First-principles data

In experiments on K2SiO3 (P21/c), the volume is 16.80 Å³/atom (diffraction). Calculations on K2SiO3 in P21/c with PBE+D3 yield an atomic volume of 16.7 Å3/atom. Measurements on Na3WO4Cl (P4/nmm) find a volume of 16.83 Å³/atom (293 K, diffraction). With PBEsol, we obtain for Na3WO4Cl in P4/nmm an atomic volume of 16.7 Å3/atom. In experiments on AuCl3 (P21/c), the volume is 26.81 Å³/atom (diffraction). Calculations on AuCl3 in P21/c with r²SCAN+D3 yield an atomic volume of 26.2 Å3/atom. Measurements on PtPb (P63/mmc) find a volume of 21.49 Å³/atom (diffraction). With AM05, we obtain for NiAs-type PtPb an atomic volume of 21.9 Å3/atom. In the lab, NbCo2 (Fd-3m) shows a volume of 12.95 Å³/atom (diffraction). With LAK, we obtain for cubic Laves phase NbCo2 an atomic volume of 14.1 Å3/atom. In experiments on ScIr (Pm-3m), the volume is 16.48 Å³/atom (diffraction). With r2SCAN, we obtain for B2 ScIr in Pm-3m an atomic volume of 16.6 Å3/atom. Calculations on CrOCl in Pmmn with HSE06 yield an atomic volume of 17.9 Å3/atom. Calculations on C15 LuAl2 with optB88-vdW yield an atomic volume of 19.2 Å3/atom. When K2AgVS4 (Fddd) is measured, the volume is 26.18 Å³/atom (diffraction). Calculations on K2AgVS4 in Fddd with LAK yield an atomic volume of 26.7 Å3/atom. With PBEsol, we obtain for B33 ZrPd an atomic volume of 18.5 Å3/atom. Measurements on CuH (P63mc) find a volume of 8.36 Å³/atom (diffraction). Calculations on CuH in P63mc with rev-vdW-DF2 yield an atomic volume of 8.0 Å3/atom. As measured, Ca (Fm-3m) has a volume of 43.34 Å³/atom (diffraction). With PBE0, we obtain for fcc Ca in Fm-3m an atomic volume of 43.7 Å3/atom. Calculations on SrCu2O2 in I41/amd with revTPSS yield an atomic volume of 14.4 Å3/atom. In experiments on LiGaO2 (Pna21), the volume is 10.75 Å³/atom (diffraction). Calculations on beta-LiGaO2 with r²SCAN0 yield an atomic volume of 10.5 Å3/atom. Experiment gives PbWO4 (I41/a) a volume of 14.91 Å³/atom (diffraction). Calculations on scheelite-type PbWO4 with PBEsol, at 300 K with vibrations, on the crystal relaxed again in that yield an atomic volume of 15.1 Å3/atom. Experimentally, Zr3N4 (I-43d) has a volume of 10.94 Å³/atom (diffraction). With optB86b-vdW, we obtain for Th3P4-type Zr3N4 an atomic volume of 11.0 Å3/atom.